DFT results

Formula  Symmetry  Case  Theory  Result  lab value
HfZr4N  P63/mmc  (10-13) surface  DFT (r2SCAN)  surface energy 1.9 J/m2  -
orthorhombic Mg2Pd3Au  Cmmm  -  r²SCAN+rVV10  calculated density 10.02 g/cm³; formation energy ΔE_cp relative to the most competing phases -1 meV per atom; cohesion energy 4.06 eV per atom; total DOS at the Fermi energy 0.25 per eV per atom  -
orthorhombic Ti5Si4  Pnma  -  DFT (r2SCAN)  G 101 GPa; Young's modulus of elasticity 248 GPa  Ti5Si4 (P41212): Young's modulus = 241 GPa (polycrystal, nanoindentation at 50 mN)
cubic KBaBiWO6  F-43m  -  hybrid DFT (HSE06)  calculated E_g^dir 3.03 eV; calculated fundamental gap including spin–orbit effects 2.52 eV  -
cubic niobium iron antimonide  F-43m  -  DFT (r2SCAN)  calculated density 8.64 g/cm³; formation energy ΔE_cp relative to the most competing phases -17 meV per atom; cohesion energy 4.79 eV per atom  -
cubic ordered Hg0.75Cd0.25Te  P-43m  (210) slab  DFT (r2SCAN)  surface energy 0.2 J/m2  -
monoclinic TaVC  P2/m  (111) slab  DFT (r2SCAN)  surface energy 2.6 J/m2  -
rhombohedral NdGaTe2  R-3m  -  DFT (r2SCAN)  G 23 GPa; Young's modulus of elasticity 55 GPa  -